Within r²SCAN, FeNiZn2(110) surface in P4/mmm, No. 123 (t_film = 7.4 Å) is found to have a magnetic moment per atom of 0.63 μB per atom.
The neutral oxygen vacancy (next to 1 Nb and 1 Ta) in K4Ta3NbO12 in Im-3m, No. 229 (40-atom supercell) was studied in r²SCAN, where its mean outward NN displacement Δr around the defect equals 0.062 Å and its maximum displacement of a host atom from its unrelaxed position equals 0.080 Å.
Within r²SCAN, a neutral N interstitial in La5Ru2Zn in Fmmm (32-atom cell) is found to have a density of electronic states g(E) within roughly 0.4 eV on either side of the Fermi level of 0.810 states/eV per atom.
Within GGA-PBEsol, V substituting for W in a sheet of WMoS3Se (1 in 6) (remark: doubtful) is found to have a work function Φ of 5.95 eV.
Within GGA-PBEsol, CrMo3C2N2 in P3m1, No. 156 is found to have a density of electronic states g(E) within roughly 0.2 eV on either side of the Fermi level of 0.363 states/eV per atom, a shear modulus (VRH average) of 254.7 GPa, an E_Hill of 622.3 GPa, an elastic stiffness c11 of 649.4 GPa, an elastic stiffness c12 of 190.5 GPa and an elastic stiffness c13 of 214.7 GPa.
A neutral silver-on-palladium antisite (13-fold site) in Pd6Ag2Ge in P-62m, No. 189 (27-atom supercell) was studied in r²SCAN, where its density of electronic states g(E) within roughly 0.4 eV on either side of the Fermi level equals 0.409 states/eV per atom.
Within GGA-PBEsol, a neutral Te vacancy (site 4 of 4) in Pb8Se3Te5 in P-4m2 (32-atom cell, from the pure elements) is found to have a ΔEf of 1.89 eV.
A neutral aluminum-on-gallium antisite (5-fold site) in Ba2AuGa3Al4 in P-4m2, No. 115 (30-atom supercell) was studied in GGA-PBEsol, where its density of electronic states g(E) within roughly 0.4 eV on either side of the Fermi level equals 0.363 states/eV per atom.
The neutral thallium vacancy in TlCdZrF7 in Cmcm, No. 63 (40-atom cell, chemical potentials of the pure elements) was studied in LDA (remark: doubtful: it includes the strain energy of another functional's geometry), where its ΔEf equals 3.67 eV.
Within SCAN+rVV10, a neutral copper-on-iridium antisite in NbIrCu4 in F-43m, No. 216 (24-atom supercell) is found to have a density of electronic states g(E) within roughly 0.4 eV on either side of the Fermi level of 0.408 states/eV per atom.
CaLaAgTe3 in P21/m, No. 11 was studied in GGA-PBEsol, where its unit-cell edge length a equals 8.848 Å, its lattice parameter b equals 4.327 Å, its unit cell dimension c equals 9.686 Å, its calculated density equals 6.142 g cm⁻³, its nearest-neighbor distance averaged over all atoms equals 2.974 Å and its β (conventional cell) equals 102.5 °.
Within DD-r²SCANH, a lutetium atom occupying a vanadium lattice site in monoclinic lanthanum orthovanadate (1 out of 4) is found to have a calculated widest band gap in the vicinity of the Fermi level of 3.857 eV, a calculated HOMO-LUMO gap of 3.857 eV, a net spin magnetisation per cell of 2 Bohr magnetons and a largest atomic spin magnetic moment of 0.812 Bohr magnetons. Measurements on undoped LaVO4 (monoclinic monazite, P21/c) find a band gap of 3.5 eV (powder).
CsRbBr2F2 in Cmcm was studied in HSE, where its calculated band-gap energy equals 3.85 eV.
Within HSE06+D3(BJ), a neutral selenium-on-gallium antisite (site 1 of 4) in Ga4Al4Se7S in P3m1, No. 156 (48-atom supercell) is found to have a calculated widest band gap in the vicinity of the Fermi level of 0.799 eV and a calculated HOMO-LUMO gap of 0.000 eV.
Within HISS+SOC, Zr2MoGe2(100) surface in P4/mbm, No. 127 (t_film = 10.2 Å) (remark: doubtful: it includes the strain energy of another functional's geometry) is found to have a surface energy σ of 2.66 J m⁻².
The neutral iridium vacancy (site 1 of 2) in Ti3Nb3Ir2 in Pmm2, No. 25 (32-atom supercell) was studied in HSE12s, where its density of electronic states g(E) within roughly 0.4 eV on either side of the Fermi level equals 0.670 states/eV per atom.